Calculated properties

DFT-LDA predicts that Co2Ni2SiGe in P3m1, no. 156 has a volume of 10.5 Å³/atom. PBE+U gives RbCrMo2O8 in P-3, no. 147 a volume of 18.3 Å³/atom. DFT (PBE) predicts that La2ScAl3O9 in Cmmm (at 8 GPa) has a volume of 10.3 Å³/atom. r2SCAN+rVV10 gives CoAl in P-6m2 a volume of 11.9 Å³/atom. DFT (PBEsol) predicts that In5AlP5As in P3m1, no. 156 (+1.6% uniaxial strain along [1-100]) has a volume of 25.1 Å³/atom. SevenNet-l3i5 (machine-learned potential) gives Co2Pd in P-6m2, no. 187 a volume of 12.7 Å³/atom. PET-OMat-S (machine-learned potential) predicts that ordered Sn0.5Ge0.5O2 in P21/c, no. 14 (+0.5% biaxial strain in the (001) plane) has a volume of 11.2 Å³/atom. PET-OMat-S (machine-learned potential) predicts that 21R-SiC in R3m, no. 160 (+0.8% biaxial strain in the (10-10) plane) has a volume of 10.6 Å³/atom. Experiment gives unstrained SiC (P3m1) a volume of 10.34 Å³/atom (diffraction). GFN1-xTB (tight binding) predicts that 2H-WSe2 (+1.6% uniaxial strain along [1-100]) has a volume of 19.1 Å³/atom. Experiment gives unstrained WSe2 (P63/mmc) a volume of 20.15 Å³/atom (diffraction). DFT-LDA predicts that ScInN2 in P4/mmm (+2.4% uniaxial strain along [110]) has a volume of 11.9 Å³/atom. DFT (PBE) predicts that ε-AuSn2 (-0.75% biaxial strain in the (001) plane) has a volume of 25.3 Å³/atom. When unstrained AuSn2 (Pbca) is measured, the volume is 23.72 Å³/atom (diffraction). DFT (PBE) gives Sr2BiNbO6 in P4/mmm, no. 123 a volume of 15.6 Å³/atom. MACE-MPA-0 (machine-learned potential) gives CSi3 in R3m (-2.4% biaxial strain in the (0001) plane) a volume of 14.2 Å³/atom. DFT-LDA predicts that ZnO in P4/nmm has a volume of 11.1 Å³/atom. Measurements on ZnO (P63mc) find a volume of 11.90 Å³/atom (298 K, diffraction). vdW-DF gives ZrMoS4 in P-6m2, no. 187 a volume of 21.9 Å³/atom. DFT (PBE) predicts that CoZnO2 in P3m1, no. 156 (no spin) has a volume of 11.4 Å³/atom. DFT (PBE) predicts that Ir11Ni in P-6m2, no. 187 (+1.2% uniaxial strain along [1-100]) has a volume of 14.4 Å³/atom. PET-OMat-S (machine-learned potential) gives FePtNi4 in P3m1, no. 156 (-0.5% biaxial strain in the (0001) plane) a volume of 12.0 Å³/atom. DFT (PBEsol) gives γ-TiAl in P4/mmm a volume of 15.8 Å³/atom. PET-OMat-S (machine-learned potential) gives NiAs-type CrTe (+1% biaxial strain in the (0001) plane) (remark: not the ground state) a volume of 23.6 Å³/atom. Experimentally, unstrained CrTe (P63/mmc) has a volume of 21.31 Å³/atom (diffraction). DFT (PBEsol) predicts that Ti5Pt5Ge3Si2 in R3m, no. 160 (+2.4% biaxial strain in the (0001) plane) has a volume of 17.5 Å³/atom. PBE+D3(BJ) predicts that TaNbS2Se2 in P-6m2, no. 187 has a volume of 20.0 Å³/atom. SevenNet-l3i5 (machine-learned potential) gives TiRh in P4/nmm, no. 129 a volume of 15.3 Å³/atom. In experiments on TiRh (P4/mmm), the volume is 14.60 Å³/atom (diffraction). revPBE predicts that B2 RuGa has a volume of 14.2 Å³/atom. In the lab, it shows a volume of 13.64 Å³/atom (diffraction). DFT (PBE) predicts that Zr2GeSiO8 in I-4, no. 82 (+1.2% uniaxial strain along [110]) has a volume of 10.5 Å³/atom. MACE-MPA-0 (machine-learned potential) gives Sn in Pm-3m, no. 221 a volume of 29.2 Å³/atom. When Sn (I41/amd) is measured, the volume is 27.05 Å³/atom (diffraction). PET-OMat-S (machine-learned potential) gives Ta2NbVO10 in Pm a volume of 13.9 Å³/atom. Tersoff (force field) gives ordered Ge0.25Si0.75 in P-4m2, no. 115 (+2% biaxial strain in the (100) plane) a volume of 21.2 Å³/atom. DFT (PBE) predicts that gamma-Li3AsO4 (+0.75% biaxial strain in the (001) plane) has a volume of 11.2 Å³/atom. PBE+D3(BJ) predicts that Cs2HgSe in Fm-3m, no. 225 has a volume of 39.1 Å³/atom. PET-OMAD-S (machine-learned potential) gives ordered Mg0.75Cd0.25O in Pm-3m, no. 221 (-2% biaxial strain in the (001) plane) a volume of 10.4 Å³/atom. optB88-vdW predicts that TaMo3S5Se3 in Pm, no. 6 has a volume of 20.0 Å³/atom.